DFT results

compound & space group & system & functional & remark & result & measured \\
\hline
trigonal CoNiAl & #156 & - & HSE & doubtful: the cell isn't fully relaxed & DOS near EF (about ±0.2 eV) 0.269 states/eV per atom; spin polarization near the Fermi level -14.27 %; max. atomic spin moment ms 2.088 μB & - \\
orthorhombic SrS2 & #62 & - & HSE & - & calculated bandgap energy 1.9 eV & SrS2 (C2/c): band gap 2.47 eV (nanostructure, diffuse reflectance) \\
orthorhombic KAsS3 & #71 & - & MACE-MPA-0 (machine-learned potential) & - & enthalpy of formation -0.5 eV atom⁻¹ & - \\
triclinic TiSOCl6 & #2 & -3% biaxial strain in the (001) plane & HSE06+D3(BJ) & - & calculated direct band gap 3.666 eV & - \\
tetragonal KIn3P2Te2 & #115 & - & HSE & - & calculated bandgap energy 1.1 eV & - \\
monoclinic C4H5N2O3P & #14 & at 2 GPa & M05-2X & - & calculated bandgap energy 6.8 eV & - \\
Mg2Al6N & Fm-3m & on the lattice of Mg2Sc6N & rMS-RPBEl & - & DOS near EF (about ±0.2 eV) 0.365 states/eV per atom & - \\
Fe3B & Pnma & - & r²SCAN & - & total magnetic moment per atom 1.8 μB/atom & - \\